Task: estimate the PBEsol result for tetragonal Ta2RuFe [P4/mmm] (on the lattice of V2RuFe).
Answer: D(E) averaged from about 0.2 eV below to about 0.2 eV above EF 0.741 states/eV per atom, mean Fermi velocity ⟨vF⟩ 4.096 10⁵ m/s, spin polarization near the Fermi level 40.09 % and largest local magnetic moment (spin contribution) 1.073 μ_B

Task: estimate the MACE-MPA-0 (machine-learned potential) result for orthorhombic VWO5 [Pmn2_1].
Answer: lowest q = 0 optical phonon frequency ν_opt (minus sign if imaginary) 34.72 cm-1

Q: What does HSE06 give for a free-standing 2D crystal of WS2 (+4% biaxial strain in its plane)?
A: The EA is 4.6 eV.

Task: estimate the PBE result for Ag2Au2SSe [Amm2].
Answer: length of lattice vector a 7.919 angstrom, b 4.541 angstrom, length of lattice vector c 7.930 angstrom, ρ_calc 8.394 g/cc and nearest-neighbor distance averaged over all atoms 2.453 angstrom

Task: estimate the PBE result for Fe2Co3Pt3 [P-4m2] (+2.4% uniaxial strain along [001]).
Answer: volume 13 A^3/atom

Task: estimate the PBEsol result for hexagonal VN [P-62m].
Answer: volume 9 A^3/atom
In experiments on VN (Fm-3m), the volume is 8.82 Å³/atom (293 K, diffraction).

Q: What does SCAN give for trigonal ordered Sn0.5Ge0.5 [P3m1]?
A: The calculated VBM–CBM gap is 0.0 eV.

Q: What does PET-OMat-S (machine-learned potential) give for tetragonal TaAs [I4_1md] (-0.8% biaxial strain in the (001) plane)?
A: The lowest q = 0 optical phonon frequency ν_opt (minus sign if imaginary) is 122.3 cm-1.